DFT results

When M'-YTaO4 (space group P2/c) is calculated with r²SCAN (remark: doubtful: it includes the strain energy of another functional's geometry), the energy of formation is -3.6 eV per atom. In experiments on YTaO4 (P2/c), the formation enthalpy is -2067 kJ/mol, or -3.571 eV/atom (M' monoclinic, powder, 298 K, oxide melt solution calorimetry with literature oxide enthalpies).
We ran r²SCAN on tetragonal N8Si5Zr (space group No. 82) and found that its lattice constant a is 6.678 Å and its lattice constant c is 6.596 Å.
When a neutral Bi-on-Te antisite defect in orthorhombic BiO2ScTe (space group No. 42) ((110) biaxial strain ε = -2% (indexed on the ordered crystal's axes), 25 atoms per cell, elemental reference states) is calculated with MACE-MPA-0+D3(BJ) (machine-learned potential), the defect formation energy is 1.7 eV.
When Ga substituting for In in Y3InN4 (space group I4/mmm) (1 in 4) is calculated with r²SCAN, the lattice constant a is 4.862 Å, the lattice constant c is 9.625 Å, the mean distance from the doped site to its 6 nearest neighbours is 2.439 Å and the change in volume per atom is -0.056 %.
When Al4AsP3 (space group P-43m) is calculated with LAK, the mean electron mass is 0.32 electron masses.
We ran revTPSS on monoclinic FeLi3N2 (space group No. 15) and found that its density of states within about 0.4 eV of the Fermi level is 0.313 states/eV per atom, its spin polarisation near the Fermi level is -52.08 % and its largest spin moment on one atom is 0.829 μB.
We ran TPSS on a neutral Se-on-S antisite defect (site 2 of 2) in monoclinic SSe (space group No. 5) (24-atom supercell) and found that its calculated widest gap near the Fermi level is 1.176 eV and its calculated gap between filled and empty levels is 1.176 eV.
We ran PET-MAD-S 1.6 (machine-learned potential) on the C49-Si2Ti(001) surface (3.5 Å slab) and found that its surface energy is 1.8 J/m².
We ran r²SCAN on tetragonal GaInTe5 (space group No. 82) (remark: doubtful: it includes the strain energy of another functional's geometry) and found that its energy of mixing from Ga2Te5 and In2Te5 in the I4/m structure is 4.999 meV/atom.
When the cubic CdSe(110) surface (space group No. 216) (8.6 Å slab) is calculated with PBE0@PBE, the ionization potential is 6.6 eV. As measured, CdSe (wurtzite, P63mc) has an ionisation energy of 6.62 eV ((110) face, photothreshold).
We ran WC on the tetragonal BaGa2Li2(100) surface (space group No. 139) (9.9 Å slab) and found that its work function is 2.2 eV.
When rhombohedral GaInO3 (space group No. 148) is calculated with PBE+D3(BJ), the energy of formation is -1.7 eV per atom.
When the cubic AgAlRuTi(110) surface (space group No. 216) (8.9 Å slab) is calculated with GGA-PBE, the surface energy is 1.5 J/m².
When orthorhombic B2CoFe (space group No. 26) is calculated with SevenNet-l3i5 (machine-learned potential), the volume is 8 Å³ per atom.
When AgCuZn2 (space group P4/mmm) is calculated with GGA-PBE, the elastic constant C13 is 96.86 GPa, the elastic constant C33 is 105.6 GPa, the elastic constant C44 is 64.37 GPa and the Poisson's ratio (Hill average) is 0.374.
When an isolated sheet of 3R-S2W (layer count 3) is calculated with PBE+D3(BJ), the cleavage energy is 0.6 J/m².
We ran PET-OMat-S (machine-learned potential) on a neutral Ta vacancy (next to 12 Co, 3 Nb and 1 Ti) in TiTa2NbCo8 (space group P3m1) (36-atom cell, from the pure elements) and found that its defect formation energy is 2.4 eV.
When the (100) surface of HfO2 (space group P42/nmc) (10.8 Å film) is calculated with GGA-PBEsol (remark: doubtful: it includes the strain energy of another functional's geometry), the surface energy is 1.2 J/m².
When orthorhombic AlAsGaP (space group No. 26) is calculated with HSE06@PBE, the calculated band gap is 1.8 eV.
We ran GGA-PBE on monoclinic Mo4Nb3 (space group No. 12) and found that its energy of formation is -0.1 eV per atom.
When TiSnSe4 (space group P2/m) is calculated with PBE+D3(BJ), the lattice constant a is 5.798 Å, the lattice constant b is 3.643 Å, the lattice constant c is 6.599 Å, the density is 5.748 g/cm³, the mean distance to the nearest neighbour is 2.595 Å and the β of the conventional cell is 90.39 °.
We ran GGA-PBE on a neutral Ti-on-Zr antisite defect (site 1 of 2) in orthorhombic HfO8TiZr2 (space group No. 35) (24-atom supercell) and found that its mean outward shift of the defect site's first shell of neighbours is -0.080 Å and its largest shift of a host atom is 0.192 Å.
When Bi at the Sb position in hexagonal Hf3Sb (space group No. 194) (substitution level 1/6) is calculated with GGA-PBE, the lattice constant a is 6.233 Å, the lattice constant c is 5.170 Å, the mean distance from the doped site to its 12 nearest neighbours is 3.175 Å and the change in volume per atom is 0.802 %.
When the orthorhombic ordered Zr0.5Ti0.5Si2(110) surface (space group No. 22) (6.4 Å slab) is calculated with GGA-PBEsol, the mean distance to the nearest neighbour is 2.499 Å, the distance between the film's outermost nuclei is 5.623 Å and the shortest distance between two atoms is 2.435 Å.
When an isolated sheet of hexagonal ordered InSe0.5S0.5 (space group No. 186) (layer count 3) is calculated with r2SCAN+D3(BJ), the calculated band gap is 1.3 eV.
We ran DFT-LDA on cubic ordered Sn0.125Si0.375Ge0.5 (space group No. 215) and found that its calculated gap between filled and empty levels is 0.175 eV.
We ran RPBE on hexagonal B2Ti and found that its density of states within about 0.4 eV of the Fermi level is 0.134 states/eV per atom.
When orthorhombic InLuNi2Y (space group No. 38) is calculated with MACE-MPA-0 (machine-learned potential), the volume is 20 Å³ per atom.
We ran RPBE on cubic Cr3Ga (space group No. 223) and found that its density of states within about 0.4 eV of the Fermi level is 0.648 states/eV per atom.
We ran GGA-PBEsol on Hg2Zn3S4Se (space group Imm2) and found that its mean electron mass is 0.07 electron masses.
We ran WC on vanadium at the Ti position in pyrochlore La2O7Ti2 (substitution level 1/8) and found that its calculated widest gap near the Fermi level is 1.975 eV and its calculated gap between filled and empty levels is 0.000 eV. Experimentally, undoped La2O7Ti2 (monoclinic perovskite, P21) has a band gap of 3.8 eV.
We ran HSE06@PBE on LiF (space group Fm-3m) and found that its calculated smallest direct gap is 11.54 eV. As measured, LiF (Fm-3m) has a band gap of 13.6 eV (direct).